First-principles data

LDA gives FeAl [Pm-3m] (remark: doubtful: it includes the strain energy of another functional's geometry) a formation energy of -0.32 eV per atom. When FeAl (Pm-3m) is measured, the formation enthalpy is -0.26 eV/atom (thermochemical measurement).
LDA gives GaFe3Ti2 [#194] (remark: doubtful: it includes the strain energy of another functional's geometry) a formation energy of -0.41 eV per atom.